| Formula | Symmetry | System | Functional | Remark | Result | expt. |
|---|---|---|---|---|---|---|
| GaAlNAs | Pm, No. 6 | - | PET-OMat-S (machine-learned potential) | - | K_0 100 GPa | - |
| BaAl₄ (1 0 0) surface | I4/mmm, No. 139 | 13.6 Å thin film | PBE | doubtful: it includes the strain energy of another functional's geometry | E_surf 0.76 J m-2 | - |
| rhombohedral KNbO₃ | R3m, No. 160 | W_Nb center, 25% W-doped | PBE | - | lattice parameter along the a axis 5.673 Å; c lattice constant 6.948 Å; mean dopant–neighbour distance over the 3 closest atoms 1.957 Å; per-atom volume change ΔV/V_0 -3.654 % | - |
| InAlN₂ (1 1 0) surface | I-42d, No. 122 | 6.6 Å thin film | rev-vdW-DF2 | - | VBM depth below vacuum 5.44 eV | - |
| Cd₂In₃GaO₈ | R-3m, No. 166 | - | MACE-MPA-0+D3(BJ) (machine-learned potential) | - | Hill shear modulus 44.81 GPa; Young's modulus (Voigt–Reuss–Hill average) 121.1 GPa; maximum zone-centre vibrational frequency of the computational cell 605.4 1/cm; mixing energy relative to CdIn₂O₄ and CdGa₂O₄ in the Fd-3m structure 14.24 meV per atom | - |
| Mg₆AgIn | P4/mmm, No. 123 | Li_Mg center (next to 4 In and 8 Mg), 1 in every 24 substituted | r2SCAN | - | average DOS within approximately ±0.4 eV of the Fermi level 0.367 states/eV per atom | - |
| Ti₅Nb₂C₃N₄ | R3m, No. 160 | O_N center (site 4 of 4), 8.33% O-doped | PBE | - | average DOS within approximately ±0.4 eV of the Fermi level 0.353 states/eV per atom | - |
| MnBi₂Te₄ | - | free-standing 2D crystal | PBEsol+U | - | highest spin moment of any atom 4.523 μ_B | - |
| TiAlAs (0 1 0) surface | Fdd2, No. 43 | 11.1 Å thin film | r2SCAN+rVV10 | - | computed bandgap energy 0.00 eV | - |
| SrLa₂S₂Se₂ | Cc, No. 9 | - | SevenNet-0 (machine-learned potential) | - | Hill shear modulus 22.48 GPa; Young's modulus (Voigt–Reuss–Hill average) 59.38 GPa; Hill-averaged Poisson ratio 0.320 | - |
| LiCuS | P63/mmc | (11-20) surface, 9.7 Å film | revPBE+D3(BJ) | - | computed min. direct gap 2.453 eV | - |
| Y4AgHg2In | R-3m | (11-20) surface, 10.3 Å film | PBEsol | - | E_surf 1.04 J m-2 | - |
| In₃GaP₄ | P-43m, No. 215 | - | PBEsol | - | Hill shear modulus 36.26 GPa; Young's modulus (Voigt–Reuss–Hill average) 92.88 GPa; mixing energy relative to InP and GaP in the F-43m structure 16.00 meV per atom; Hill-averaged Poisson ratio 0.281; empirically estimated Vickers hardness 5.475 GPa; polycrystalline longitudinal sound velocity 5.054 km s⁻¹ | - |
| Pt₄Se₅S₃ | - | free-standing 2D crystal | PBE | doubtful: the cell and its end members may not have kept one structure | alloy formation energy referenced to the corresponding PtS₂ and PtSe₂ sheets 5.080 meV per atom | - |
| GaAlAsP (0 1 0) surface | Cm, No. 8 | 17.7 Å thin film | PBEsol | - | VBM depth below vacuum 5.31 eV | - |
| TaAs (1 0 0) surface | I4₁md, No. 109 | 3.4 Å thin film | PBE | - | E_vac − E_CBM 4.78 eV | - |
| Hg₃Mg₃Se₄S₂ | Cm, No. 8 | - | MACE-MPA-0 (machine-learned potential) | - | K_0 46 GPa | - |
| SnGe₂SiO₈ | Pmmm, No. 47 | - | PBE | - | calculated density 5.759 g/cm³; mean distance to the closest neighbouring atom 1.889 Å; lattice parameter along the a axis 2.941 Å; b-axis length 6.413 Å; c lattice constant 6.421 Å; avg. distance from Ge to its 6 NNs 1.930 Å | - |
| MgZn₃O₄ | P3m1, No. 156 | - | PBE | - | computed largest gap near E_F 1.161 eV; computed E_gap (HOMO-LUMO) 1.161 eV | Mg0.25Zn0.75O (alloy, wurtzite, P63mc): band gap 3.8 eV (film, 300 K, optical absorption) |
| bromargyrite (AgBr) | - | (0 0 1) slab, 5.8 Å thin film | LDA | doubtful: it includes the strain energy of another functional's geometry | E_surf 0.30 J m-2 | - |
| BeZnS2 | P-4m2 | - | PBE+U | - | mixing energy relative to BeS and ZnS in the F-43m structure 37.84 meV per atom | - |
| MgZnO₂ (1 1 0) surface | P4/mmm, No. 123 | 4.3 Å thin film | vdW-DF-C09 | - | computed bandgap energy 1.46 eV | MgZnO2 (alloy, P63mc): band gap 4.5 eV (film) |
| CdGeCl6 | R3 | - | PBE+D3(BJ) | - | wavenumber of the lowest-lying optical phonon at the Brillouin zone centre (negative if imaginary) 48.62 1/cm; average high-frequency dielectric constant 3.449; mean long-wavelength refractive index 1.857 | - |
| Ta₂Nb₃CN₄ (1 1 0) surface | I4/mmm, No. 139 | 6.6 Å thin film | r2SCAN | - | work function Φ 3.03 eV | - |
| ScInN₂ | C2, No. 5 | - | PET-OMat-S+D3(BJ) (machine-learned potential) | - | Hill shear modulus 111.0 GPa; Young's modulus (Voigt–Reuss–Hill average) 277.2 GPa; Hill-averaged Poisson ratio 0.248; polycrystalline longitudinal sound velocity 7.142 km s⁻¹; polycrystalline shear wave velocity 4.132 km s⁻¹; Debye temperature Θ_D from the average sound velocity 596.6 K | - |
| Hf2CO | R-3m | - | PBEsol | - | Debye temperature Θ_D from the average sound velocity 437.0 K | - |
| Cd₃Al₂SnO₈ | Cm, No. 8 | - | PBE | - | avg. distance from Al to its 5 NNs 1.921 Å | - |
| CdI2-type MgBr₂ | - | S_Br center, biaxial ε_∥ = -0.5% on (0001), doping level 1/18 | LDA | doubtful: it includes the strain energy of another functional's geometry | substitutional energy 2.71 eV | - |
| NbWSe₄ | P-6m2, No. 187 | vanadium replacing W, 1 in every 4 substituted | PET-OMat-S (machine-learned potential) | doubtful: it includes the strain energy of another functional's geometry | substitutional energy -0.59 eV | - |
| Bi2Sb2SeTe5 | C2/m | sheet, 1 layer | r2SCAN+D3(BJ) | - | E_vac − E_CBM 4.40 eV | - |
| Si2N2O | Cmc21 | (010) surface, 8.3 Å film | r2SCAN | - | E_surf 2.29 J m-2 | - |
| K2BrCl | P4/mmm | - | HSE03 | doubtful: it includes the strain energy of another functional's geometry | mixing energy relative to KCl and KBr in the Fm-3m structure 9.114 meV per atom | - |